Computed values

Crystal & Symmetry & Case & Functional & Volume [Å³ per atom] & observed \\
\hline
Ga2AlAs3 & P3m1 & - & LDA & 22.5 & - \\
orthorhombic ZnGeN2 & Pna21 & -1.2% equibiaxial strain in (001) & CHGNet 0.3.0+D3(BJ) (machine-learned potential) & 11.2 & unstrained ZnGeN2 (Pna21): volume 11.40 Å³/atom (diffraction) \\
BePr3PSe4 & P-43m & - & MACE-MPA-0 (machine-learned potential) & 28.0 & - \\
ZrGeO4 & P-421m & - & PBE & 11.4 & ZrGeO4 (I41/a): volume 10.41 Å³/atom (diffraction) \\